GGA-PBEsol gives BeCdSe₂ (P-4m2) (under biaxial strain of -0.5% in the (001) plane) a mean atomic volume of 21.9 Å3/atom.
SOGGA gives MgLa₂SnO₆ (R-3) a mean atomic volume of 12.7 Å3/atom.
r²SCAN+rVV10 gives ordered Hf₀.₂Zr₀.₈Se₂ (P-3m1) a mean atomic volume of 25.5 Å3/atom.
PET-OMAD-S (machine-learned potential) gives CrB-type tantalum monoboride a mean atomic volume of 11.1 Å3/atom. As measured, TaB (Cmcm) has a volume of 11.21 Å³/atom (diffraction).
GGA-PBEsol predicts that ordered Cs₀.₅Rb₁.₅Te (P-4m2) has a mean atomic volume of 51.7 Å3/atom.
GFN1-xTB (tight binding) predicts that RuNi₃Si₈ (Pm-3m) (under biaxial strain of +1.6% in the (001) plane) has a mean atomic volume of 15.2 Å3/atom.
bond-order (force field) gives wurtzite zinc telluride (+3% uniaxial deformation along [0001]) a mean atomic volume of 27.8 Å3/atom. When unstrained ZnTe (P63mc) is measured, the volume is 27.59 Å³/atom (diffraction).
SevenNet-l3i5+D3(BJ) (machine-learned potential) predicts that ordered Ba₀.₅Ca₀.₅F (R-3m) (-0.8% uniaxial deformation along [11-20]) has a mean atomic volume of 25.2 Å3/atom.
HSE06 gives Cd₆Zn₂SSe₇ (P3m1) (under biaxial strain of +3% in the (0001) plane) a mean atomic volume of 28.1 Å3/atom.
r²SCAN gives Dy4Ni4BiSb3 (P-43m) a mean atomic volume of 21.5 Å3/atom.
LDA predicts that MgTiIrTl (F-43m) has a mean atomic volume of 16.3 Å3/atom.
AM05 predicts that ZnNiSb2 (P-3m1) has a mean atomic volume of 19.2 Å3/atom.
BLYP+D3(BJ) predicts that BeCd3S4 (P-43m) has a mean atomic volume of 21.8 Å3/atom.
HSE06 gives Be₅Zn (F-43m) a mean atomic volume of 9.1 Å3/atom.
r²SCAN gives AlPt₅P (P4/mmm) a mean atomic volume of 14.9 Å3/atom.
GGA-PBEsol gives Pd2AgZn (Fm-3m) (at 16 GPa) a mean atomic volume of 13.6 Å3/atom.